Simulation summary

compound	symmetry	system	method	remark	result	measured
ordered Ga₀.₅Al₀.₅As	P3m1	(0001) in-plane biaxial strain of +1.5%, no out-of-plane cell relaxation	DFT-HSE06	-	calculated bandgap 1.4 eV	-
NbIn₂	P4/mmm	-	PET-MAD-S 1.6 (machine-learned potential)	-	K0 95 GPa	-
MgCd₂S₃	P3̄m1	-0.5% equibiaxial strain in (0001)	DFT-r2SCAN	without LO-TO splitting	highest-frequency Γ mode without LO–TO splitting 327 1/cm	-
Tl₂MnSnTe₄	I4̄2m	-	TASK	-	magnetic moment 0.0 μB per atom	-
aluminium monoxycarbide	R3̄m	-	PET-OMAD-S+D3(BJ) (machine-learned potential)	-	volume per atom 10 A^3/atom	-
MgLa₂Y	P4/mmm	-	DFT-r2SCAN	-	enthalpy of formation 0.0 eV atom⁻¹	-
CaAsN	P2₁/m	-	DFT-r2SCAN	without LO-TO splitting	highest-frequency Γ mode without LO–TO splitting 758 1/cm	-
FePt	Pmma	-	PBEsol+DMFT	-	maximum long-time d-shell magnetic moment in the paramagnetic phase 2.593 μB; highest instantaneous on-site magnetic moment of the d electrons 2.833 μB	-
CsZnAs	C2/m	-	DFT-PBEsol	-	K0 21 GPa	-
BaMgS₂O₈	R3̄	-	DFT-r2SCAN	-	minimum optical phonon frequency ω_min at the Γ point (imaginary modes negative) 97.20 1/cm; one-third of the trace of the high-frequency dielectric tensor 2.635; long-wavelength index of refraction (isotropic average) 1.623; Δn (ne − no) -0.029	-
SrLaAu₂P₂	P3̄m1	-	DFT (LDA)	-	density of electronic states g(E) within roughly 0.2 eV on either side of the Fermi level 0.366 states/eV per atom	-
indium metal	I4/mmm	under uniaxial strain of +1% in the [001] direction	DFT-HSE06	-	density of electronic states g(E) within roughly 0.2 eV on either side of the Fermi level 0.369 states/eV per atom; avg. Fermi velocity vF 17.64 10⁵ m/s	-
InBrCl₂	P1	-	DFT (LDA)	-	volume per atom 27 A^3/atom	-
hexagonal molybdenum monophosphide	-	-	DFT-HSE06	-	volume per atom 14 A^3/atom	volume = 14.35 Å³/atom (diffraction)
TiIrRhIn	I4̄m2	+0.5% equibiaxial strain in (001)	DFT-HSE06	-	density of electronic states g(E) within roughly 0.2 eV on either side of the Fermi level 0.229 states/eV per atom; avg. Fermi velocity vF 7.776 10⁵ m/s; energy relative to the unstrained structure 0.797 meV/atom; average in-plane stress (tensile positive) 1.566 GPa	-
TiCoAl	I4mm	-1.5% uniaxial deformation along [001], cell otherwise fixed	DFT-PBEsol	-	bulk resistivity at room temperature 40 micro-ohm cm	-
NaAsTi2O6	C2/m	-	DFT-r2SCAN	-	me* 1.45 m₀	-
LiCuGa2Se2S2	C2	+2.4% biaxial strain in the (010) plane	DFT-PBEsol	without LO-TO splitting	highest-frequency Γ mode without LO–TO splitting 383 1/cm	-
InAlPAs	P3m1	[11̄00], [0001] shear strain component = +3%	DFT-r2SCAN	-	energy relative to the unstrained structure 2.087 meV/atom; stress in shear 0.918 GPa	-
La₂SbSe	R3̄m	using the La₂AsSe cell parameters	DFT-r2SCAN	-	ρλ perpendicular to the c-axis 22.38 10⁻¹⁶ Ω m²; ρ × λ parallel to the c axis 18.59 10⁻¹⁶ Ω m²	-
HfTeH₂	Pmn2₁	-	DFT-HSE06	-	volume per atom 14 A^3/atom	-
boron monoselenide	R3̄m	-	PBEsol on HSE06 bands + spin-orbit coupling	doubtful	hole mobility at 300 K averaged over x, y and z 316.3 cm² V⁻¹ s⁻¹; c-axis hole mobility at 300 K 565.5 cm² V⁻¹ s⁻¹	-
W₃Hg	Pm3̄n	-	DFT-HSE06	-	minimum optical phonon frequency ω_min at the Γ point (imaginary modes negative) 62.56 1/cm	-
BaSr₂Cd₂O₅	C2/m	-	DFT-r2SCAN	-	average distance from the Cd site to its 6 nearest neighbors 2.456 Å	-
RbKBaSrI₆	R3	-	SCAN+rVV10	-	me* 0.36 m₀	-
thallium gallium ditelluride	P3m1	-	DFT-HSE06	-	calculated bandgap 0.3 eV	TlGaTe2 (I4/mcm): band gap = 0.84 eV (thermal gap from electrical transport)
ordered Sr₀.₇₅Ba₀.₂₅O	Pm3̄m	-	SCAN	doubtful: it includes the strain energy of another functional's geometry	enthalpy of formation -3.0 eV atom⁻¹	-
TaNb₆Pd	I4/mmm	-	DFT-HSE06	-	calculated bandgap 0.0 eV	-
Ca₂HfZrN₄	P2/m	-	DFT-PBEsol	-	enthalpy of formation -1.7 eV atom⁻¹	-
MgIn₃	I4/mmm	using the TiIn₃ cell parameters	AM05	-	density of electronic states g(E) within roughly 0.2 eV on either side of the Fermi level 0.368 states/eV per atom; avg. Fermi velocity vF 13.70 10⁵ m/s	-
ScAlGe	P2₁/m	-	DFT-PBEsol	-	calculated bandgap 0.0 eV	-
Ga3AlPN3	Pm	-	DFT-r2SCAN	-	average nearest-neighbor distance around N (CN = 4) 1.977 Å; average nearest-neighbor distance around P (CN = 4) 2.263 Å	-